First-principles data

## Cd<sub>12</sub>W (Im-3)
DFT (r2SCAN) results
mass density: 9.073 g cm⁻³
mean nearest-neighbour distance: 2.967 Å
cell length a: 8.248 Å
W-site bond length averaged over the 12 nearest neighbours: 2.967 Å

## Cr<sub>8</sub>TaZr<sub>3</sub> (R3m)
SevenNet-0 (machine-learned potential) results
G<sub>H</sub>: 24.50 GPa
VRH Young's modulus: 70.55 GPa
elastic constant C<sub>11</sub>: 226.6 GPa
elastic constant C<sub>12</sub>: 179.6 GPa
elastic constant C<sub>13</sub>: 178.3 GPa
elastic constant C<sub>33</sub>: 231.1 GPa

## Pd2Se3 (R-3m), at 3 GPa
r2SCAN+rVV10 results
relative volume variation: -3.259 %

## litharge (OPb), +1% [100] uniaxial strain
DFT (LDA) results
V/N: 19.0 A^3/atom
measured: unstrained OPb (P4/nmm): volume 19.83 Å³/atom (295 K, diffraction)

## MnPt<sub>3</sub> (P4/mmm), under biaxial strain of +2.4% in the (001) plane
v2-sregTM results
total magnetic moment per atom: 0.00 μB/atom
measured: MnPt3 (Pm-3m): net moment 1.01 μB/atom (give or take 0.08, on a bulk sample)

## C6H18AlCl3N2 (Pnma, no. 62)
rVV10 results
CBM effective mass: 1.31 m0

## Co<sub>5</sub>Fe<sub>5</sub>NiPt (Imm2), under biaxial strain of -1% in the (001) plane
MACE-MPA-0 (machine-learned potential) results
E(ε) − E(0): 0.853 meV/atom
average in-plane stress (tensile positive): -1.102 GPa

## PdAuCu3 (C2/c)
DFT-PBEsol results
V/N: 13.2 A^3/atom

## Co3Ni3Cu (Cm)
GAM results
remark: doubtful: it includes the strain energy of another functional's geometry
E<sub>f</sub>: 0.06 eV/atom

## CdHg<sub>2</sub>Se<sub>5</sub>Zn<sub>2</sub> (R3m), ordered R3m structure with 12% unlike-atom pairs
Stillinger-Weber (force field) results
V/N: 25.7 A^3/atom

## D023 MnPd3 (I4/mmm)
DFT-PBEsol results
remark: not the ground state
average DOS within approximately ±0.2 eV of the Fermi level: 0.974 states/eV per atom
spin polarisation of the electronic states near the Fermi level: 7.94 %
highest spin magnetic moment among all atomic sites: 3.954 μB
measured: ordered moment 4 μB (powder, for Mn, neutron diffraction)

## SbNS2F6 (C2/m), at 4 GPa
HSE06+D3 results
V/N: 14.6 A^3/atom

## Al<sub>2</sub>CrMnRh<sub>4</sub> (P4/mmm)
WC results
V/N: 13.4 A^3/atom

## AsK<sub>2</sub>Li (Cmcm)
PET-MAD-S 1.6 (machine-learned potential) results
lowest optical-branch frequency at the BZ center (negative for an imaginary mode): 67.56 1/cm

## Ge<sub>2</sub>Mo<sub>5</sub>Ti (P-4m2)
DFT (r2SCAN) results
cell length a: 4.964 Å
lattice parameter c: 4.894 Å
mass density: 9.267 g cm⁻³
mean nearest-neighbour distance: 2.530 Å
d<sub>min</sub>(Mo–first shell): 2.447 Å
longest Mo–neighbour distance in the first coordination sphere: 3.041 Å

## CaCu<sub>2</sub>O<sub>3</sub> (Pmmn), under biaxial strain of +1% in the (001) plane
hybrid DFT (HSE06) results
average DOS within approximately ±0.4 eV of the Fermi level: 0.203 states/eV per atom
E(ε) − E(0): 1.571 meV/atom
average in-plane stress (tensile positive): 1.971 GPa

## zircon-type O<sub>4</sub>ScV (I4<sub>1</sub>/amd), under biaxial strain of +3% in the (001) plane
hybrid DFT (HSE06) results
calculated direct gap E<sub>g</sub>,dir: 4.321 eV
E(ε) − E(0): 15.56 meV/atom
average in-plane stress (tensile positive): 6.815 GPa
measured: unstrained O4ScV (I41/amd): optical gap 3.49 eV (77 K, lowest band of the luminescence excitation spectrum)

## BiO<sub>6</sub>PbSbSr (F-43m)
DFT-PBEsol results
E<sub>f</sub>: -1.65 eV/atom

## C<sub>6</sub>Cs<sub>2</sub>FeMnN<sub>6</sub> (Fm-3m)
DFT-PBEsol results
average DOS within approximately ±0.4 eV of the Fermi level: 0.265 states/eV per atom
spin polarisation of the electronic states near the Fermi level: -91.09 %
G<sub>H</sub>: 32.63 GPa
VRH Young's modulus: 87.39 GPa
elastic constant C<sub>11</sub>: 240.7 GPa
elastic constant C<sub>12</sub>: 15.35 GPa

## C<sub>8</sub>H<sub>4</sub>N<sub>2</sub> (P2<sub>1</sub>/c)
rVV10 results
reciprocal of the direction-averaged inverse hole effective mass: 1.877 m0

## PtInSi (P4/nmm), +1.5% uniaxial strain along [110]
DFT-PBEsol results
V/N: 18.5 A^3/atom

## orthorhombic P<sub>2</sub>W, +1.2% shear deformation between [100] and [001]
PET-MAD-S 1.6 (machine-learned potential) results
E(ε) − E(0): 0.978 meV/atom
stress in shear: 1.787 GPa

## Cs2InI5 (P4/mmm)
PET-OMat-S (machine-learned potential) results
remark: without LO-TO splitting
top zone-centre optical mode: 139 1/cm

## KMoO<sub>6</sub>Os (P312)
DFT (r2SCAN) results
E<sub>f</sub>: -1.68 eV/atom

## F<sub>5</sub>Na (I4<sub>1</sub>/amd)
DFT-PBEsol results
onset of the high-absorption region (α ≥ 10/μm): 1.166 eV
reflectivity R(λ = 589 nm): 65.56 %
real part of the complex refractive index at 589 nm: 1.221
589 nm extinction coefficient: 3.042
real part of the complex refractive index at 193 nm: 0.918
193 nm extinction coefficient: 0.005

## CeO<sub>4</sub>W (C2/c)
hybrid DFT (HSE06) results
remark: doubtful
calculated band gap: 0.97 eV

## Ag<sub>2</sub>HgS<sub>2</sub>SnTe<sub>2</sub> (Fmm2)
DFT (r2SCAN) results
V/N: 29.1 A^3/atom

## CoFe<sub>4</sub>Sn<sub>2</sub> (R-3m)
SCAN+rVV10 results
average DOS within approximately ±0.2 eV of the Fermi level: 0.453 states/eV per atom
spin polarisation of the electronic states near the Fermi level: -32.22 %
highest spin magnetic moment among all atomic sites: 2.811 μB

## Ti6Cr5Al (Immm)
DFT-PBEsol results
total magnetic moment per atom: 0.32 μB/atom

## Co<sub>2</sub>NiTi (P4/mmm)
DFT (r2SCAN) results
remark: doubtful
elastic constant C<sub>12</sub>: 172.8 GPa
elastic constant C<sub>13</sub>: 139.1 GPa
elastic constant C<sub>33</sub>: 226.1 GPa
elastic constant C<sub>44</sub>: 142.1 GPa
highest spin magnetic moment among all atomic sites: 1.326 μB
Poisson's ratio (Hill): 0.280

## BiNiPt<sub>6</sub> (P4/mmm)
DFT (LDA) results
total magnetic moment per atom: 0.14 μB/atom

## TlFeCl6 (R-3), spins 120° spiral
DFT-PBEsol results
highest spin magnetic moment among all atomic sites: 3.697 μB
ΔE vs. the FM-start solution: -44.47 meV per Fe atom